r2SCAN+rVV10 predicts that InGeS$_3$ (C2/m, monoclinic) has a mean atomic volume of 22.6 Å³/atom. r2SCAN meta-GGA gives Ta2NbAu2 (I4/mmm) a mean atomic volume of 17.6 Å³/atom. r2SCAN+rVV10 predicts that FrGdPo$_2$ (R$\bar{3}$m, rhombohedral) has a mean atomic volume of 43.0 Å³/atom. r2SCAN+U predicts that KFe$_3$(HPO$_4$)$_2$(H$_2$PO$_4$)F$_2$ (C2/c, monoclinic) has a mean atomic volume of 11.2 Å³/atom. When it is measured, the volume is 11.20 Å³/atom (293 K, diffraction). r2SCAN+rVV10 gives BaLaAlS4 (P21/m) a mean atomic volume of 25.6 Å³/atom. r2SCAN+rVV10 predicts that C$_7$H$_4$CuNS$_2$ (I$\bar{4}$, tetragonal) has a mean atomic volume of 12.4 Å³/atom. r2SCAN meta-GGA gives Ti2NbGa4 (I4/mmm) a mean atomic volume of 15.8 Å³/atom. r2SCAN+rVV10 predicts that NpI$_3$Cl (Cmcm, orthorhombic) has a mean atomic volume of 41.2 Å³/atom. r2SCAN meta-GGA gives Ti$_4$ZnGaC$_2$ (P$\bar{6}$m2, hexagonal) a mean atomic volume of 13.7 Å³/atom. r2SCAN+rVV10 gives C$_6$O$_{10}$N$_{10}$F$_2$ (P2$_1$/c, monoclinic) a mean atomic volume of 12.1 Å³/atom. In experiments on C6O10N10F2 (P21/c), the volume is 12.67 Å³/atom (150 K, diffraction). r2SCAN+rVV10 gives Cs3AuH4 (Imm2) a mean atomic volume of 23.7 Å³/atom. r2SCAN meta-GGA predicts that SmMoO$_4$Br (P$\bar{1}$, triclinic) has a mean atomic volume of 18.4 Å³/atom.